Computed values

Formula  Symmetry  Case  experiment  Method  Remark  Volume [Å³/atom]
orthorhombic TiMoAl2  Imm2  -  -  r2SCAN+D3(BJ)-ATM  -  15.3
rhombohedral Nb4Se7S  R3m  -  -  r2SCAN+D3(BJ)-ATM  -  22.1
cubic Ca3GaO  Pm-3m  (001) biaxial strain, ε = +0.8%  -  HSEsol  doubtful: the k-mesh, or the interpolation on it, may be too coarse  21.6
SrLa2Ga3  P4/mmm  -  -  OFR2  -  26.8
orthorhombic YSeF  Pnma  -  volume = 21.28 Å³/atom (diffraction)  r²SCAN  doubtful  21.9
cubic MoW3O8  Pm-3m  -  -  HSE  -  9.9
trigonal SiGe4C  P3m1  under uniaxial strain of +2.25% in the [1-100] direction  -  HISS  -  18.6
hexagonal MoN  P63/mmc  under an applied pressure of 6 GPa  MoN (P63mc) at ambient pressure: volume = 10.01 Å³/atom (diffraction)  mBEEF  -  9.7
SnSiGe4N8  Pm  -  -  GGA-PBEsol  -  12.6
tetragonal MgCoO2  P4/mmm  -  -  r²SCAN  not the ground state  9.4
LaNiGe2Si  I4mm  -  -  GGA-PBEsol  -  17.7
Ag2Br3Cl  Pm  -  -  r2SCAN+D3(BJ)  -  26.6
tetragonal Fe2Pd3Au  P4/mmm  -  -  r2SCAN+rVV10  -  14.4
orthorhombic ScInN2  Pmmn  under an applied pressure of 6 GPa  -  r²SCAN  -  11.7
hexagonal Ti2Sn  P63/mmc  -  volume = 17.81 Å³/atom (diffraction)  r2SCAN-L  -  18.2
CdSn  Pm-3m  -  -  r2SCAN+rVV10  -  24.7
hexagonal Sc3N  P63/mcm  -  -  SevenNet-0 (machine-learned potential)  -  18.3
CdHgSTe  Pmm2  -  -  r2SCAN+SOC  -  30.0
cubic AgLa  Pm-3m  -  volume = 26.58 Å³/atom (diffraction)  AM05  -  26.5
hexagonal Al  P6/mmm  -  Al (Fm-3m): volume = 16.41 Å³/atom (diffraction)  r²SCAN  -  16.5
hexagonal Co3N  -  under uniaxial strain of -0.75% in the [0001] direction  -  HSE  doubtful  11.1
hexagonal NiRh5  P-6m2  -  -  vdW-DF-cx  -  13.2
cubic KAg3ZrSe4  P-43m  under uniaxial strain of +0.8% in the [110] direction  -  r²SCAN  -  30.3
Pb3CdSnS5  R3m  -1% uniaxial strain along [0001]  -  r2SCAN+rVV10  -  24.4
orthorhombic Sc2RuP  Amm2  -  -  GGA-PBEsol  -  17.0
tetragonal Ga2SbBi  I-42d  -  -  HSE  -  30.4
rhombohedral ScLiTe2  R3m  -  -  GGA-PBEsol  -  27.7
rhombohedral InPbTe  R-3m  -  -  rVV10  -  39.6
tetragonal Ti2WNbRu4  P4/mmm  -  -  GGA-PBEsol  -  14.6
FrNS3  R3m  -  -  PET-MAD-S 1.6 (machine-learned potential)  -  30.4
monoclinic SbTe2  C2/m  -  -  HSE  -  32.3
rhombohedral CoNiGe4  R-3m  under an applied pressure of 5 GPa  -  LDA  -  13.9